Computed values

Compound	Symmetry	System	Theory	Remark	Result	lab value
ClCuTe2	P2_1/c	ultrathin sheet, 1 layer thick	PBE+D3(BJ)	-	valence band maximum below the vacuum level 5.00 eV	-
CGe7	P3m1	neutral Ge vacancy (site 2 of 7), simulation box of 32 atoms	GFN1-xTB (tight binding)	-	near-Fermi-level density of states (DOS, window half-width ≈ 0.4 eV) 0.242 states/eV per atom	-
rock-salt PbTe	Fm-3m	(110) surface, 7.0 Å film	revPBE	-	WF 4.34 eV	PbTe (cubic, Fm-3m): work function 5 eV (298 K)
Sb4Se3Te3	-	P substituting for Se (site 3 of 3) in a sheet, 1 in 6	r²SCAN	doubtful	substitution energy E_sub 1.50 eV	-
RbFe2Bi2	I4/mmm	(101) surface, 3.5 Å film	GGA-PBEsol	-	near-Fermi-level density of states (DOS, window half-width ≈ 0.2 eV) 0.515 states/eV per atom; near-E_F spin polarization -60.09 %; largest local spin magnetic moment μ_spin 2.390 Bohr magnetons	-
In3N6ScY2	Pm	-	PET-MAD-S 1.6 (machine-learned potential)	-	volume per atom 15.3 Å³/atom	-
cubic Y2O3	Ia-3	neutral O vacancy, 40-atom cell, O-rich	r2SCAN+D3(BJ)	-	defect formation enthalpy ΔH_f 7.12 eV	-
Co2Ta5NbS12	P321	-	GGA-PBEsol	-	volume per atom 16.0 Å³/atom	-
CoCuPt	P3m1	-	GGA-PBEsol	-	unit cell dimension a 2.635 Å; lattice parameter c 6.270 Å; calculated density 13.99 g cm⁻³; average distance from each atom to its closest neighbor 2.523 Å; shortest interatomic distance 2.483 Å	-
Al2Mg	-	(11-20) slab, approx. thickness: 7 Å, orientation: {110} (parent cubic basis), substitution: Sn for outermost Al	LDA	-	average distance from each atom to its closest neighbor 2.828 Å; vertical distance between the top and bottom atoms 6.083 Å; minimum distance d_min from a substitution site to any atom in the rest of the slab 2.842 Å	-
alpha-thorium silicate	-	(110) surface, t_film = 5.0 Å	PET-OMat-S (machine-learned potential)	-	surface energy σ 1.02 J/m²	-
GeS2Se2Si	P1	-	LDA	-	mixing enthalpy with respect to Pc GeSSe and Pc SiSSe -4.099 meV/atom	-
ordered Mg0.2Cd0.8Se	R3m	-	GGA-PBE	-	unit cell dimension a 4.359 Å; lattice parameter c 53.29 Å; calculated density 4.937 g cm⁻³; average distance from each atom to its closest neighbor 2.657 Å; shortest interatomic distance 2.594 Å	-
Ta2Nb2AsP3	Cm	neutral As-on-P antisite (site 2 of 3), 24-atom cell, from the pure elements	PET-OMat-S (machine-learned potential)	-	defect formation enthalpy ΔH_f 0.84 eV	-
Mo7N8Ti	P3m1	-	GGA-PBEsol	-	near-Fermi-level density of states (DOS, window half-width ≈ 0.4 eV) 0.449 states/eV per atom	-
SnSi3O8	Cmmm	neutral O vacancy (next to 1 O, 2 Si and 1 Sn), 24-atom cell	GGA-PBEsol	-	mean radial displacement of the defect's first coordination shell (positive outward) -0.212 Å; greatest distance moved by any host atom 0.776 Å	-
Hf4O16Si2SnTi	P-4m2	-	PBEsol+U	doubtful: it includes the strain energy of another functional's geometry	mixing enthalpy with respect to I-4m2 Hf2SnSiO8 and I-4m2 Hf2TiSiO8 2.414 meV/atom	-
Ge2Pb3Si	P3m1	(11-20) surface, t_film = 9.0 Å	PW91	-	surface energy σ 0.55 J/m²	-
WMoS2Se2	P-6m2	Cr substituting for W, 1 in 4	PBE+D3(BJ)	doubtful	substitution energy E_sub 0.28 eV	-
S4SnTi	Imma	(110) surface, t_film = 5.0 Å	HSE06	-	valence band maximum below the vacuum level 6.55 eV	-
Pb8Se5S3	-	sheet	r²SCAN	-	conduction band minimum below the vacuum level 2.80 eV	-
ordered PbSe0.5Te0.5	C2/m	(100) surface, t_film = 7.2 Å	GGA-PBEsol	-	calculated E_g (direct) 0.309 eV	bulk PbSe0.5Te0.5 (alloy, Fm-3m): band gap 0.3 eV (300 K, optical gap)
ordered Sc0.6In0.4N	Immm	-	GGA-PBEsol	-	unit cell dimension a 3.215 Å; unit-cell edge length b 4.559 Å; lattice parameter c 15.98 Å; calculated density 6.162 g cm⁻³; average distance from each atom to its closest neighbor 2.238 Å; shortest interatomic distance 2.192 Å	-
CdMg6O8Zn	P4/mmm	substitutional As impurity at the O site (next to 6 Mg), site fraction 1/16	PBE+D3(BJ)	-	total magnetic moment per cell 0.971 Bohr magnetons; largest local spin magnetic moment μ_spin 0.457 Bohr magnetons	-